Calculated properties

With LDA, we obtain for Sc$_2$ZrIn intermetallic in P4/mmm, tetragonal (biaxially strained by -1% in the (001) plane) a lowest optical phonon at the zone centre (negative if imaginary) of 106.5 cm⁻¹.
With PBEsol, we obtain for Cs$_2$AuBr (cesium gold bromide) in Cmcm, orthorhombic a bulk modulus of 11 GPa.
With PBEsol, we obtain for KRhSe$_2$ (potassium rhodium selenide) in R$\bar{3}$m, rhombohedral a bulk modulus of 58 GPa.
With PBEsol, we obtain for Ag$_2$InGaO$_4$ (silver indium gallium oxide) in Pmma, orthorhombic a transverse speed of sound in a polycrystal of 2.313 km/s and an elastic Debye temperature of 328.1 K.
Calculations on CdZn$_2$In$_2$O$_6$ (cadmium zinc indium oxide) in R3m, rhombohedral (biaxially strained by -1.5% in the (11$\bar{2}$0) plane) with DSH yield a calculated smallest direct gap of 3.049 eV.
Calculations on Ba$_2$Ag$_2$Cd$_2$S$_5$ (barium silver cadmium sulfide) in C2/m, monoclinic with r2SCAN yield a formation energy of -1.24 eV per atom.
Calculations on BaMgAg$_2$In intermetallic in I$\bar{4}$m2, tetragonal with N12 yield a volume of 26.1 Å³ per atom.
Calculations on CaB$_2$C$_2$ in Pnnm, orthorhombic with AM05 yield a formation energy of -0.20 eV per atom.
Calculations on SrAl$_2$Te$_4$ (strontium aluminum telluride) in Cccm, orthorhombic with r²SCAN+D3(BJ)-ATM yield a volume of 33.2 Å³ per atom.
With LDA (VWN), we obtain for ZrZnGa$_2$ intermetallic in P4/mmm, tetragonal (at p = 1.5 GPa) a density of states within about 0.2 eV of the Fermi level of 0.251 states/eV per atom and a mean Fermi velocity of 8.812 10⁵ m/s.
Calculations on Sr$_3$Y$_4$O$_9$ (strontium yttrium oxide) in R3, rhombohedral with PBEsol yield a volume of 15.8 Å³ per atom.
With PBEsol, we obtain for AgAlGeSe4 in I-4 a mean electronic relative permittivity of 8.835 and a long-wavelength refractive index (mean over directions) of 2.972.
With HISS, we obtain for Ru$_2$ZrN (ruthenium zirconium nitride) in Cmmm, orthorhombic (remark: doubtful) a mean Fermi velocity of 3.789 10⁵ m/s.
Calculations on Hf3C2F in P-3m1 with LDA yield a volume of 12.6 Å³ per atom.
With HSE06, we obtain for rock-salt magnesium oxide (+1% strain applied along the [001] axis) a calculated smallest direct gap of 6.511 eV. Experimentally, unstrained MgO (rock salt, Fm-3m) has a band gap of 7.83 eV.
With r2SCAN, we obtain for Sn$_2$Hg$_2$ZnS$_5$ (tin mercury zinc sulfide) in I$\bar{4}$m2, tetragonal a mean electron effective mass of 1.26 electron masses.
With HISS, we obtain for NbTaMo4 in Cmmm (+3% shear strain between [100] and [001]) a density of states within about 0.2 eV of the Fermi level of 0.327 states/eV per atom, an energy relative to the unstrained cell of 7.454 meV/atom and a shear stress of 4.989 GPa.
With PBEsol, we obtain for Ru$_4$RhAl intermetallic in P$\bar{6}$m2, hexagonal an elastic constant C33 of 545.3 GPa, an elastic constant C44 of 134.1 GPa, a Drude plasma energy (mean over directions) of 5.646 eV, a Drude plasma energy (in the basal plane) of 6.571 eV, a Drude plasma energy (along c) of 3.047 eV and a resistivity times mean free path, ρλ (mean over directions) of 6.797 10⁻¹⁶ Ω m².
Calculations on Pb$_2$SnSiO$_8$ in C2/m, monoclinic with r2SCAN yield a density of 8.082 g/cm³, a mean distance to the nearest neighbour of 1.916 Å, a lattice constant a of 9.337 Å, a lattice constant b of 6.306 Å, a lattice constant c of 4.810 Å and a β of the conventional cell of 90.44 °.
Calculations on Al2PSb in R3m (at 3 GPa) with PBEsol (remark: without LO-TO splitting) yield a highest zone-center phonon frequency of 435 cm⁻¹.
Calculations on Hg6ZnS2Se5 in R3m with Stillinger-Weber (force field) (remark: without LO-TO splitting) yield a highest zone-center phonon frequency of 339 cm⁻¹.
Calculations on SrSnSO6 in P312 with PBEsol yield a static dielectric constant of 11.1.
Calculations on Ca$_2$PdAuP$_2$ (calcium palladium gold phosphide) in P$\bar{6}$m2, hexagonal with MS1 yield a volume of 20.6 Å³ per atom.
With PBEsol, we obtain for Zn$_4$Cd$_2$S$_5$Se in R3m, rhombohedral a formation energy of -0.72 eV per atom.